Calculated properties

Formula & Symmetry & System & Theory & Remark & Result & measured \\
\hline
AgInI₂ & - & nanosheet & GGA-PBE & - & lattice parameter along the a axis 4.593 Å; lattice parameter b 9.317 Å; ⟨d_NN⟩ 2.953 Å; separation of the outermost nuclei along the surface normal 5.423 Å; min. Ag–1NN distance 2.864 Å; maximum distance from Ag to its first-shell neighbors 3.107 Å & - \\
B2 W₀.₅Mo₀.₅ & - & - & GGA-PBE & - & lattice parameter along the a axis 3.172 Å; calculated density 14.56 g/cm³; ⟨d_NN⟩ 2.747 Å & - \\
scandium aluminate (ScAlO₃) & No. 8 & - & GGA-PBEsol & - & lattice parameter along the a axis 12.52 Å; lattice parameter b 3.110 Å; unit-cell edge length c 5.913 Å; calculated density 3.582 g/cm³; ⟨d_NN⟩ 1.866 Å; angle β between the conventional lattice vectors a and c 104.9 ° & ScAlO3 (perovskite, Pnma): density 4.28 g/cm³ \\
indium antimonide (InSb) & - & nanosheet & GGA-PBE & - & lattice parameter along the a axis 4.642 Å; ⟨d_NN⟩ 2.988 Å; separation of the outermost nuclei along the surface normal 3.762 Å & - \\
Pr2Cr3Fe12Sn2 & R-3m & - & GGA-PBE & - & lattice parameter along the a axis 8.760 Å; unit-cell edge length c 12.77 Å & - \\
HfGe2TiO8 & C2/m & -1% biaxial strain in the (010) plane & r²SCAN & - & lattice parameter along the a axis 9.062 Å; lattice parameter b 5.986 Å; unit-cell edge length c 4.541 Å; calculated density 6.737 g/cm³; ⟨d_NN⟩ 1.912 Å; min. Ti–1NN distance 1.931 Å & - \\
KPb₂PCl₂ & No. 187 & at 8 GPa & GGA-PBEsol & - & lattice parameter along the a axis 3.842 Å; unit-cell edge length c 11.22 Å; calculated density 6.427 g/cm³; ⟨d_NN⟩ 2.837 Å; min. Cl–1NN distance 2.884 Å; maximum distance from Cl to its first-shell neighbors 3.039 Å & - \\
NbNi3 & Pmmn & - & r²SCAN & - & lattice parameter along the a axis 4.217 Å; lattice parameter b 5.063 Å; unit-cell edge length c 4.511 Å; calculated density 9.277 g/cm³; ⟨d_NN⟩ 2.503 Å; min. Ni–1NN distance 2.492 Å & a = 4.26, b = 5.116, c = 4.565 Å (diffraction, on the paper's own axes) \\
ordered GeS₀.₅Se₀.₅ & No. 31 & - & rev-vdW-DF2 & - & lattice parameter along the a axis 3.787 Å; lattice parameter b 10.82 Å; unit-cell edge length c 4.355 Å; calculated density 4.771 g/cm³; ⟨d_NN⟩ 2.514 Å & - \\
Au₂Ni₃Sn₂ & No. 8 & - & GGA-PBE & - & lattice parameter along the a axis 11.73 Å; lattice parameter b 4.073 Å; unit-cell edge length c 5.335 Å; calculated density 11.28 g/cm³; ⟨d_NN⟩ 2.553 Å; angle β between the conventional lattice vectors a and c 111.1 ° & - \\
δ′-NbN & P63/mmc & +1% uniaxial strain along [0001] & GGA-PBE & - & lattice parameter along the a axis 2.976 Å; unit-cell edge length c 5.620 Å; calculated density 8.237 g/cm³; ⟨d_NN⟩ 2.220 Å; min. N–1NN distance 2.220 Å; maximum distance from N to its first-shell neighbors 2.220 Å & unstrained NbN (δ', anti-NiAs type, P63/mmc): a = 2.968, c = 5.535 Å (nominal formula, NbNx); unstrained NbN (δ, cubic, Fm-3m): density 8.3 g/cm³ \\
ZrTi₂MoN₄ & No. 160 & +1.2% biaxial strain in the (10-10) plane & GGA-PBEsol & - & lattice parameter along the a axis 3.033 Å; unit-cell edge length c 30.31 Å; calculated density 6.915 g/cm³; ⟨d_NN⟩ 2.135 Å; min. N–1NN distance 2.106 Å; maximum distance from N to its first-shell neighbors 2.250 Å & - \\
cupric oxide (CuO) & No. 131 & +1.2% uniaxial strain along [001] & GGA-PBE & - & lattice parameter along the a axis 2.937 Å; unit-cell edge length c 5.223 Å; calculated density 5.865 g/cm³; ⟨d_NN⟩ 1.965 Å; min. O–1NN distance 1.965 Å; maximum distance from O to its first-shell neighbors 1.965 Å & unstrained CuO (monoclinic, C2/c): density 6.4 g/cm³ (298 K) \\
sinoite (disilicon dinitride oxide) & - & +3.6% biaxial strain in the (010) plane & GGA-PBEsol & - & lattice parameter along the a axis 9.252 Å; lattice parameter b 5.419 Å; unit-cell edge length c 5.043 Å; calculated density 2.632 g/cm³; ⟨d_NN⟩ 1.693 Å; min. O–1NN distance 1.655 Å & Si2N2O (Cmc21): a = 8.871, b = 5.491, c = 4.85 Å (diffraction, on the paper's own axes); unstrained Si2N2O (orthorhombic, Cmc21): density 2.81 g/cm³ (theoretical (full) density) \\
γ-InSe & R3m & - & PBE+D3(BJ) & - & lattice parameter along the a axis 4.038 Å; unit-cell edge length c 24.92 Å; calculated density 5.488 g/cm³; ⟨d_NN⟩ 2.662 Å; minimum pair distance r_min around In sites 2.662 Å & a = 4, c = 24.946 Å (γ-3R, single crystal), density 5.53 g/cm³ (rhombohedral) \\
ordered InP₀.₅As₀.₅ & No. 115 & +0.5% biaxial strain in the (001) plane & GGA-PBEsol & - & lattice parameter along the a axis 4.245 Å; unit-cell edge length c 5.936 Å; calculated density 5.210 g/cm³; ⟨d_NN⟩ 2.576 Å; min. In–1NN distance 2.562 Å; maximum distance from In to its first-shell neighbors 2.618 Å & - \\
sulfur (S) & No. 154 & - & GGA-PBEsol & doubtful & lattice parameter along the a axis 4.436 Å & - \\
HfTiMo2C4 & C2/m & -1% uniaxial strain along [010] & r²SCAN & - & lattice parameter along the a axis 10.41 Å; lattice parameter b 3.063 Å; unit-cell edge length c 5.449 Å; calculated density 9.034 g/cm³; ⟨d_NN⟩ 2.151 Å; min. C–1NN distance 2.116 Å & - \\
VReS₂Te₂ & No. 187 & at 1 GPa & rev-vdW-DF2 & - & lattice parameter along the a axis 3.376 Å; unit-cell edge length c 12.65 Å; calculated density 7.402 g/cm³; ⟨d_NN⟩ 2.540 Å; average nearest-neighbor distance at the 6-coordinate V site 2.662 Å & - \\
Sr₂ScTaO₆ & No. 123 & - & GGA-PBE & - & lattice parameter along the a axis 4.060 Å; unit-cell edge length c 8.212 Å; calculated density 6.100 g/cm³; ⟨d_NN⟩ 2.143 Å; min. Sr–1NN distance 2.717 Å; maximum distance from Sr to its first-shell neighbors 3.067 Å & - \\
PrTiO₂S & No. 123 & - & GGA-PBE & not the ground state & lattice parameter along the a axis 3.970 Å; unit-cell edge length c 4.809 Å; calculated density 5.540 g/cm³; ⟨d_NN⟩ 2.233 Å & - \\
TaRuIrCo & Pmmm & at 7.5 GPa & GGA-PBE & - & lattice parameter along the a axis 3.771 Å; lattice parameter b 3.785 Å; unit-cell edge length c 3.839 Å; calculated density 16.15 g/cm³; ⟨d_NN⟩ 2.672 Å; average nearest-neighbor distance at the 12-coordinate Ir site 2.686 Å & - \\
ordered Ta₀.₅Nb₀.₅Co₃ & No. 187 & - & r²SCAN & - & lattice parameter along the a axis 5.119 Å; unit-cell edge length c 4.115 Å; calculated density 11.16 g/cm³; ⟨d_NN⟩ 2.456 Å & - \\
ordered Zr₀.₅Ti₄.₅Ge₃ & No. 38 & at 6 GPa & r²SCAN & - & lattice parameter along the a axis 5.149 Å; lattice parameter b 13.19 Å; unit-cell edge length c 7.423 Å; calculated density 6.310 g/cm³; ⟨d_NN⟩ 2.567 Å; min. Ge–1NN distance 2.543 Å & - \\
VCo₂NiSi₂ & No. 31 & at 6 GPa & GGA-PBE & - & lattice parameter along the a axis 3.613 Å; lattice parameter b 5.588 Å; unit-cell edge length c 6.793 Å; calculated density 6.869 g/cm³; ⟨d_NN⟩ 2.305 Å; min. V–1NN distance 2.489 Å & - \\
germanium disulfide (GeS₂) & No. 72 & +1.2% biaxial strain in the (001) plane & r²SCAN+D3(BJ) & - & lattice parameter along the a axis 6.010 Å; lattice parameter b 9.023 Å; unit-cell edge length c 5.854 Å; calculated density 2.861 g/cm³; ⟨d_NN⟩ 2.227 Å; min. Ge–1NN distance 2.227 Å & unstrained GeS2 (orthorhombic, Fdd2): density 2.94 g/cm³ (287 K) \\
CoZnOS & No. 156 & - & GGA-PBEsol & - & lattice parameter along the a axis 3.439 Å; unit-cell edge length c 5.707 Å; calculated density 4.898 g/cm³; ⟨d_NN⟩ 2.041 Å; min. S–1NN distance 2.228 Å; maximum distance from S to its first-shell neighbors 2.246 Å & - \\
ZrMoN₂ & No. 166 & -0.75% biaxial strain in the (10-10) plane & GGA-PBE & - & lattice parameter along the a axis 3.213 Å; unit-cell edge length c 14.92 Å; calculated density 8.102 g/cm³; ⟨d_NN⟩ 2.221 Å; min. Zr–1NN distance 2.231 Å; maximum distance from Zr to its first-shell neighbors 2.241 Å & - \\
Sc₂InN₃ & No. 139 & - & GGA-PBEsol & - & lattice parameter along the a axis 3.201 Å; unit-cell edge length c 13.69 Å; calculated density 5.842 g/cm³; ⟨d_NN⟩ 2.217 Å & - \\
HfVSe₄ & No. 65 & +2% uniaxial strain along [100] & GGA-PBEsol & - & lattice parameter along the a axis 8.821 Å; lattice parameter b 8.808 Å; unit-cell edge length c 3.535 Å; calculated density 6.595 g/cm³; ⟨d_NN⟩ 2.497 Å; min. Hf–1NN distance 2.572 Å & - \\
ScInAlN₃ & No. 44 & -1% uniaxial strain along [100] & GGA-PBE & - & lattice parameter along the a axis 3.096 Å; lattice parameter b 4.549 Å; unit-cell edge length c 9.403 Å; calculated density 5.738 g/cm³; ⟨d_NN⟩ 2.130 Å; min. Sc–1NN distance 2.145 Å & - \\
10H-silicon carbide & No. 156 & at 10 GPa & r²SCAN & - & lattice parameter along the a axis 3.036 Å; unit-cell edge length c 24.83 Å; calculated density 3.358 g/cm³; ⟨d_NN⟩ 1.859 Å; min. Si–1NN distance 1.858 Å; maximum distance from Si to its first-shell neighbors 1.868 Å & SiC (10H, P3m1) at ambient pressure: a = 3.08, c = 25.18 Å; SiC (phase not stated) at ambient pressure: density 3.17 g/cm³ (298 K, synthetic) \\